DFT results

We ran TPSS on indium on the tin site in Ni3Cd2Sn2 (space group C2/m, monoclinic) (25% In) and found that its density of states within about 0.4 eV of the Fermi level is 0.625 states/eV per atom.

We ran PET-MAD-S 1.6 (machine-learned potential) on In2Ga3BAl2P8 (space group Pm) and found that its formation energy is -0.41 eV per atom.

When a neutral vacant potassium site in KFeF3 (space group I4/mcm, tetragonal) (30-atom cell) is calculated with r²SCAN, the spin polarisation near the Fermi level is -100 %, the net spin moment of the cell is 25 μB and the largest spin moment on one atom is 3.866 μB.

Experimentally, SnS2 (P-3m1) has a formation enthalpy of -154 kJ/mol (298 K). We ran LDA on 4H-SnS2 (remark: doubtful: it includes the strain energy of another functional's geometry) and found that its formation energy is -0.51 eV per atom.

When SiGe (space group P63mc) is calculated with PBEsol, the volume is 21.4 Å³ per atom.

We ran PBEsol on SnSi2 (space group Imm2, orthorhombic) (remark: doubtful: it includes the strain energy of another functional's geometry) and found that its formation energy is 0.13 eV per atom.

When ordered Sc0.8In0.2N (space group I4/m, tetragonal) is calculated with PET-OMAD-S (machine-learned potential), the bulk modulus is 197 GPa.

When a (010) film of SrCl2 (about 13 Å thick) is calculated with PBEsol, the theoretical smallest direct gap is 5.065 eV.

We ran PBEsol on WSiC2 (space group R3m, rhombohedral) and found that its lattice constant a is 3.090 Å and its lattice constant c is 16.74 Å.

When bulk CsCdBr3 (P63/mmc) is measured, the optical gap is 4.1 eV (experimental value quoted from earlier work). When the (10-10) surface of CsCdBr3 (space group P63/mmc) (19.8 Å film) is calculated with PBEsol, the theoretical band gap is 2.96 eV.

We ran r2SCAN+D3(BJ) on the Li9Bi2Sb (001) surface (space group Immm, orthorhombic) (21.0 Å film) and found that its electron affinity is 3.05 eV.

When a sheet of Sn5ZnO6 (space group Pm) (2 layers) is calculated with r²SCAN (remark: doubtful), the electron affinity is 3.04 eV.

We ran r²SCAN on silver on the lithium site in wurtzite LiBr (1 in 18) (remark: doubtful) and found that its lattice constant a is 4.158 Å.

When a 2D sheet of ordered Hf0.5Zr0.5Se1.5Te0.5 (space group Pm, monoclinic) (2 layers) is calculated with PBE+D3(BJ) (remark: doubtful), the density of states within about 0.2 eV of the Fermi level is 0.134 states/eV per atom.

When B2 ScCd (space group Pm-3m) is calculated with PBEsol, the density of states within about 0.2 eV of the Fermi level is 1.059 states/eV per atom and the mean Fermi velocity is 3.343 10⁵ m/s.

When Cs2LiGaHF5 (space group Cm, monoclinic) is calculated with PBEsol, the bulk modulus is 24 GPa.

We ran r²SCAN on sulfur on the nitrogen site in Zr2N (space group P42/mnm, tetragonal) (1 in 8) and found that its density of states within about 0.4 eV of the Fermi level is 0.439 states/eV per atom.

We ran PBE on lead on the indium site in ε-In2S3 (1 in 12) (remark: doubtful) and found that its net spin moment of the cell is 0.249 μB and its largest spin moment on one atom is 0.032 μB.

When tantalum on the tungsten site (site 3 of 4) in ordered WS0.25Se1.75 (space group P3m1, trigonal) (1 in 12) is calculated with PBE+D3(BJ), the lattice constant a is 3.280 Å, the lattice constant c is 25.24 Å, the mean distance from the doped site to its 6 nearest neighbours is 2.512 Å and the change in volume per atom is 0.255 %.

In the lab, FeTe (P4/nmm) shows a work function of 4.43 eV (film, 10 layers, (001) face, UPS). We ran LDA on the hexagonal FeTe (11-20) surface (space group P63/mmc, hexagonal) (6.0 Å film) and found that its work function is 4.80 eV.

When a neutral Al vacancy (site 1 of 2) in InGa3Al2N6 (space group P3m1) (36-atom cell) is calculated with PBE (remark: doubtful: the moment doesn't fit the electron count, so bands are partly filled on this k-mesh), the net spin moment of the cell is 2.75 μB and the largest spin moment on one atom is 0.432 μB.

When WGeSi (space group Cm, monoclinic) is calculated with r²SCAN, the volume is 14.2 Å³ per atom.

We ran GFN1-xTB (tight binding) on ZrTa2Si9C12 (space group P31m) and found that its density of states within about 0.4 eV of the Fermi level is 0.348 states/eV per atom and its energy of mixing from TaSi3C4 and ZrSi3C4 in the P3m1 structure is -163.8 meV/atom.

We ran PBEsol on ordered Cd0.25Hg0.75S0.25Te0.75 (space group Pmm2, orthorhombic) and found that its theoretical band gap is 0.00 eV.